rVV10 gives orthorhombic germanium monosulfide [No. 62] (remark: doubtful) a hole effective mass mh* harmonically averaged over directions of 0.513 m₀. Measurements on it find a hole mass of 1.59 m_e (orthorhombic layered, along b, 77 K, ARPES).
DFT-PBE gives the (110) surface plane of cesium scandium indium fluoride Cs2ScInF6 [No. 225] (6.7 Å thick) a surface energy γ of 0.09 J/m^2.
PBE+D3(BJ) predicts that a Br-for-Te substitution (Br_{Te}) (site 1 of 4) in NbWSe2Te2 [No. 156] (1 of 12 replaced) has an a of 3.427 Å, a unit cell dimension c of 26.18 Å, an average distance from the dopant site to its 3 nearest neighbors of 2.620 Å and a relative change in mean atomic volume of -0.911 %.
DFT-PBE predicts that the (010) surface of Ir3Pt [Pmmn] (7.7 Å film) has a work function Φ of 5.66 eV.
HSE06@PBE predicts that a two-dimensional structure of aluminum nitride (AlN) [No. 187] (4L) (remark: doubtful) has an electron affinity of 2.98 eV. Experimentally, AlN (phase not stated) has an electron affinity of 1.9 eV (clean surface, approximate).
DFT-PBE gives a Nb-for-Ti substitution (Nb_{Ti}) (site 2 of 2) in ordered Zr0.25Ti0.75O2 [No. 21] (1 of 9 replaced) an a of 5.485 Å, a lattice parameter b of 9.998 Å, a unit cell dimension c of 5.491 Å, an average distance from the dopant site to its 6 nearest neighbors of 1.991 Å and a relative change in mean atomic volume of 1.170 %.
DFT-PBE predicts that the (010) surface of Ge2N2O [Cmc21] (11.7 Å film) has a calculated VBM–CBM gap of 1.64 eV.
PET-OMat-S (machine-learned potential) predicts that a neutral Nb-on-Ta antisite defect (Nb_{Ta}) (site 2 of 2) in hafnium tantalum niobium nitride HfTa2Nb3N6 [No. 6] (24-atom cell, μi = μi(pure element)) has a formation enthalpy of 0.02 eV.
DFT (r2SCAN) gives the (101) surface plane of dihafnium silicide (Hf2Si) [No. 140] (10.0 Å thick) a work function Φ of 3.41 eV.
DFT-PBE gives intermetallic LaPtIn [No. 189] an a of 7.763 Å, a unit cell dimension c of 4.198 Å, a mass per unit volume of 10.20 g/cm^3, an avg. NN distance rNN of 2.975 Å and a shortest nearest-neighbor distance of 2.843 Å. Experiment gives it a = 7.699, c = 4.133 Å (hexagonal ZrNiAl-type, 300 K, powder XRD).
DFT-PBE predicts that a (11-20)-cut slab of molybdenum mononitride (MoN) (roughly 9 Å in thickness, outermost Mo sites occupied by Nb) has an avg. NN distance rNN of 2.132 Å, a distance between the outermost atomic planes of 7.052 Å and a first-neighbor distance from a substitutional site to the film's host atoms of 2.079 Å.
DFT (r2SCAN) predicts that As substituting for Zn in Mg2ZnSSe2 [I-4m2] (20% As) has an a of 4.171 Å, a unit cell dimension c of 16.78 Å, an average distance from the dopant site to its 4 nearest neighbors of 2.691 Å and a relative change in mean atomic volume of 1.906 %.
WC predicts that the (0001) surface of Rh2O3 [R-3c] (4.7 Å film) has a surface energy γ of 1.47 J/m^2.
MACE-MPA-0+D3(BJ) (machine-learned potential) predicts that a two-dimensional structure of 12R-lead iodide [No. 166] (3L) has a cleavage energy of 0.19 J/m^2.
PBE+D3(BJ) predicts that a two-dimensional structure of H2P2ZrO6 [No. 164] (2L) has an electron affinity of 2.22 eV.
DFT-PBEsol gives a (100)-oriented TeSe surface [No. 5] (16.5 Å thick) an electron affinity of 4.81 eV.
revPBE predicts that the (100) surface of Fe4Ni [C2/m] (11.5 Å film) has a density of states N(E) averaged over approximately EF ± 0.2 eV of 0.944 states/eV per atom, a spin polarization around the Fermi energy of -57.13 % and a maximum local spin moment of 2.931 μB.
PET-OMat-S (machine-learned potential) gives ordered Hf0.5Ti0.5Si2 [No. 38] (remark: without LO-TO splitting) a maximum zone-center phonon frequency (no LO-TO splitting) of 433 cm⁻¹.
DFT (LDA) predicts that As substituting for S (site 2 of 3) in Sn2S3Se [C2/m] (8.33% As) (remark: doubtful) has a cell spin magnetic moment of 0.000 μB and a maximum local spin moment of 0.000 μB.
DFT (r2SCAN) predicts that a two-dimensional structure of ordered Hf0.5Zr0.5S2 [No. 10] (1-layer) has an electron affinity of 5.26 eV.
PBE+D3 gives B substituting for C in Si2CGe [P63mc] (1 in 8) a density of states N(E) averaged over approximately EF ± 0.4 eV of 0.137 states/eV per atom.
DFT-PBE predicts that a Hg-for-Ag substitution (Hg_{Ag}) in silver copper bromide AgCuBr2 [No. 160] (1 of 7 replaced) has an a of 4.194 Å, a unit cell dimension c of 21.44 Å, an average distance from the dopant site to its 4 nearest neighbors of 2.892 Å and a relative change in mean atomic volume of 0.773 %.
DFT-PBE gives a two-dimensional structure of In2GaSb3Te9 (remark: doubtful: it includes the strain energy of another functional's geometry) an alloy formation energy referenced to the corresponding InSbTe3 and GaSbTe3 sheets of -0.147 meV atom⁻¹.
PBE+D3(BJ) predicts that a Sb-for-Sn substitution (Sb_{Sn}) in tantalum tin selenide TaSn2Se6 [No. 164] (1 of 8 replaced) has a substitution energy of 0.74 eV.